Crystal & Space group & expt. & Functional & Bulk modulus [GPa] \\
\hline
brucite Mg(OH)2 & P-3m1 & bulk modulus = 39.6 GPa (brucite (CdI2-type, trigonal), 300 K, synchrotron powder X-ray diffraction under pressure) & HSEsol & 57 \\
rutile ZnF2 & P42/mnm & bulk modulus = 105.2 GPa (adiabatic) & revTPSS & 108 \\
rock-salt CsH & Fm-3m & bulk modulus = 7.6 GPa (X-ray diffraction) & DFT (r2SCAN) & 10 \\
dwornikite (NiSO$_4$·H$_2$O) & - & bulk modulus = 60 GPa (monoclinic kieserite type (alpha), high-pressure crystallography) & revPBE, Reuss's bound, as under hydrostatic pressure & 49 \\
alpha-NbO2 & I41/a & bulk modulus = 234.55 GPa (tetragonal, 298 K, isothermal, Hill average from single-crystal constants, ultrasonic pulse) & revPBE & 196 \\
Ni$_2$SiO$_4$ spinel & - & bulk modulus = 211 GPa (spinel, isothermal) & r2SCANh & 232 \\
Rh & Fm-3m, cubic & bulk modulus = 271 GPa (fcc) & DFT (r2SCAN) & 284 \\
chalcopyrite ZnSiP$_2$ & I-42d, tetragonal & bulk modulus = 97.5 GPa (powder) & LAK & 93 \\
rock-salt BaSe & - & bulk modulus = 41.5 GPa & PET-OMat, Reuss's bound at 300 K, on a structure that the potential relaxed and DFT didn't & 33 \\
B2 TiCo & - & bulk modulus = 154 GPa & PET-OMat, Reuss's bound at 300 K, on a structure that the potential relaxed and DFT didn't & 147 \\
rock-salt AgCl & Fm-3m & bulk modulus = 44 GPa & DFT (r2SCAN) & 50 \\
body-centered cubic K & - & bulk modulus = 3.2 GPa (300 K) & HSE06+D3 & 4 \\
pyrite FeS$_2$ & Pa-3, cubic & bulk modulus = 140 GPa (pyrite, 298 K) & vdW-DF2 & 113 \\
rhenium phosphide Re$_2$P & Pnma, orthorhombic & bulk modulus = 304 GPa (powder) & r2SCAN0 & 353 \\
α-Hf & - & bulk modulus = 109 GPa (300 K) & vdW-DF3-opt2 & 114 \\
calcium platinum oxide CaPtO$_3$ & Cmcm, orthorhombic & - & BLYP & 134 \\
calcite (CaCO$_3$) & - & bulk modulus = 70 GPa (calcite, from single-crystal elastic constants) & vdW-DF2 & 77 \\
palladium chromium oxide PdCrO$_2$ & R-3m, rhombohedral & - & PBE0, Reuss's bound, as under hydrostatic pressure & 182 \\
delta-MoN & P6$_3$mc, hexagonal & bulk modulus = 345 GPa (powder, synchrotron X-ray diffraction in a diamond anvil cell) & AM05 & 370 \\
AlB2-type HfB2 & P6/mmm & bulk modulus = 210 GPa (298 K, derived from measured Young's and shear moduli; common value for TiB2, ZrB2 and HfB2) & DFT (PBEsol) & 262 \\
CsCl-type LaAg & Pm-3m & bulk modulus = 48.9 GPa (270 K, from measured elastic constants) & r2SCAN0 & 56 \\
tetragonal NaBH$_4$ & P4$_2$/nmc, tetragonal & bulk modulus = 22.2 GPa (tetragonal) & PBE0 & 20 \\
filled skutterudite CeOs$_4$P$_{12}$ & - & bulk modulus = 150 GPa (filled skutterudite, LaFe4P12 type, x-ray diffraction) & DFT (r2SCAN) & 188 \\
Li2B4O7 & I41cd & - & r2SCAN+rVV10 & 45 \\
CdSb & Pbca & - & vdW-DF3-opt2 & 43 \\
α-Mg$_3$Bi$_2$ & - & bulk modulus = 37 GPa (trigonal CaAl2Si2-type, 300 K, equation of state fit to powder XRD) & BEEF-vdW & 34 \\
cubic perovskite KMnF$_3$ & - & bulk modulus = 64.89 GPa (perovskite, single crystal, 298 K, adiabatic, ultrasonic pulse) & rVV10 & 69 \\
monoclinic PbCrO$_4$ & - & bulk modulus = 57 GPa (powder, 295 K, X-ray diffraction in a diamond cell) & BEEF-vdW, Reuss's bound, as under hydrostatic pressure & 25 \\
β-LiGaO$_2$ & - & - & PBE+D3 & 92 \\
Cr3Si & Pm-3n & - & DFT (r2SCAN) & 148 \\
Ni3Si & Pm-3m & - & r2SCAN+D3 & 251 \\
AlSb & F-43m & bulk modulus = 59.2 GPa (298 K, adiabatic) & OFR2 & 56 \\